| compound | space group | case | theory | remark | result | observed |
|---|---|---|---|---|---|---|
| TlVGe2O6 | C2/c | - | PBE+U | - | lattice constant a 10.44 Å; lattice constant b 9.504 Å; lattice constant c 5.654 Å; β of the conventional cell 104.4 ° | - |
| orthorhombic ordered Sn0.5Ge0.5O2 | Pmn21 | - | GLLB-SC | - | theoretical band gap 2.92 eV | - |
| rhombohedral ordered Ga0.25In0.75As | R3m | - | DFT-LDA | - | density 5.667 g/cm³; mean distance to the nearest neighbour 2.542 Å; lattice constant a 4.196 Å; lattice constant c 41.16 Å; mean distance from the In site to its 4 nearest neighbours 2.594 Å | - |
| ilmenite-type zinc metastannate | - | - | DFT (PBEsol) | - | theoretical band gap 1.44 eV | band gap = 3.7 eV (powder, optical absorption) |
| cubic iron platinum | Pm-3m | - | DFT (PBE) | not the ground state | net moment 1.70 μB/atom | FePt (P4/mmm): saturation moment per atom = 1.7 μB (magnetization) |
| monoclinic Au3Cl6Li2 | C2/m | at 4.5 GPa | DFT (PBE) | doubtful | lattice constant a 7.603 Å; lattice constant c 8.862 Å; mean distance to the nearest neighbour 2.390 Å; shortest distance from Au to its first shell of neighbours 2.336 Å; longest distance from Au to its first shell of neighbours 2.488 Å | - |
| tetragonal Al2F9In | P4/mmm | at 1.5 GPa | DFT (PBEsol) | - | mean electron mass 0.65 m_e | - |
| Mn2PtNi5 | Pmmm | - | DFT (PBEsol) | - | net moment 1.16 μB/atom | - |
| rock-salt tin selenide | - | -0.8% biaxial strain in the (001) plane | HSE06 hybrid DFT | - | theoretical band gap 0.27 eV | unstrained SnSe (Pnma): band gap = 0.88 eV (polycrystal, 95% dense, UV-Vis-NIR reflectance) |
| cubic PtZn2 | Fm-3m | - | DFT-LDA | - | density of states within about 0.2 eV of the Fermi level 0.283 states/eV per atom; mean Fermi velocity 10.50 10⁵ m/s | - |
| Ge2SSe | R-3m | - | rev-vdW-DF2 | - | volume 21.8 Å³/atom | - |
| SrTi2Cr2O9 | Pmmn | - | PBE+U | - | net moment 0.29 μB/atom | - |
| pyrophanite (MnTiO3) | R-3 | -1% uniaxial strain along [0001] | SCAN | - | hole mass (harmonic mean over directions) 2.628 m_e; largest spin moment on one atom 4.401 μB | unstrained MnTiO3 (R-3): ordered moment = 4.55 μB (powder, for Mn, 4.2 K, neutron diffraction) |
| MgHfS3 | P4mm | - | PET-OMAD-S+D3(BJ) (machine-learned potential) | without LO-TO splitting | top optical phonon 414 cm-1 | - |
| BaPbOS | R3m | +1% uniaxial strain along [0001] | DFT-LDA | - | theoretical smallest direct gap 1.830 eV | - |
| tetragonal ordered MnGa0.5Al0.5Sn | P4mm | spins alternating (100) planes | DFT (PBE) | - | theoretical band gap 0.00 eV | - |
| tetragonal CuKN2Nb | P-4m2 | +1.6% biaxial strain in the (100) plane | DFT (PBEsol) | - | volume 17.1 Å³/atom | - |
| tetragonal Co2Ni3Si10 | I4/mmm | - | LAK | - | density of states within about 0.4 eV of the Fermi level 0.156 states/eV per atom | - |
| hexagonal CrN2Ta | P-6 | - | PET-OMat-S (machine-learned potential) | - | elastic constant C44 111.1 GPa | - |
| SnSi3Ge4 | P-43m | +2% biaxial strain in the (001) plane | DFT (PBE) | without LO-TO splitting | top optical phonon 359 cm-1 | - |
| Mg2CdZnS4 | I-42m | -2.4% biaxial strain in the (001) plane | DFT-LDA | - | theoretical smallest direct gap 2.117 eV | - |
| hexagonal tungsten phosphide | P-6m2 | - | BLYP | - | energy of formation -0.24 eV/atom | - |
| orthorhombic F2GeO4V2 | Pnma | +1% biaxial strain in the (100) plane | DFT (PBEsol) | - | volume 11.3 Å³/atom | unstrained F2GeO4V2 (Pnma): volume = 11.33 Å³/atom (diffraction) |
| hexagonal tungsten disulfide | P63/mmc | - | r²SCAN+D3(BJ)-ATM | without LO-TO splitting | top optical phonon 443 cm-1 | highest zone-centre phonon = 438.3 cm⁻¹ (powder, 300 K, infrared reflectance) |
| monoclinic Co4NbSi4Zr | C2/m | - | DFT (PBEsol) | - | energy of formation -0.76 eV/atom | - |
| Na3LiI4 | P-43m | - | DFT (PBE) | without LO-TO splitting | top optical phonon 252 cm-1 | - |
| rhombohedral Ga3O6Sc | R3 | - | r2SCAN meta-GGA | - | hole mass (harmonic mean over directions) 2.007 m_e | - |
| orthorhombic CoCuSb6 | Pmn21 | - | PBE+D3(BJ) | - | density of states within about 0.4 eV of the Fermi level 0.504 states/eV per atom | - |
| tetragonal As3Mg2Tl3 | P4mm | - | DFT (PBEsol) | - | density 8.035 g/cm³; mean distance to the nearest neighbour 2.898 Å; lattice constant a 5.074 Å; lattice constant c 7.116 Å; mean distance from the Tl site to its 12 nearest neighbours 3.332 Å | - |
| fluorite-type magnesium fluoride | - | - | MACE-MPA-0 (machine-learned potential) | - | shear modulus (Hill average) 40.23 GPa; Young's modulus (Hill average) 106.3 GPa; elastic constant C11 266.9 GPa; elastic constant C12 15.41 GPa; elastic constant C44 14.02 GPa | MgF2 (P42/mnm): shear modulus = 54.7 GPa (298 K, ultrasonic pulse superposition), Young's modulus = 138 GPa (298 K) |
| tetragonal ordered PbS0.2Se0.8 | I4/mmm | - | GFN1-xTB (tight binding) | - | shear modulus (Hill average) 47.26 GPa; Young's modulus (Hill average) 122.4 GPa; elastic constant C11 163.2 GPa; elastic constant C12 126.8 GPa; elastic constant C13 4.46 GPa; elastic constant C33 296.3 GPa | - |
| trigonal ordered Ga0.5Al0.5Se0.75S0.25 | P3m1 | at 3 GPa | PBE+D3(BJ) | - | lowest optical phonon at the zone centre (negative if imaginary) 21.35 cm⁻¹ | - |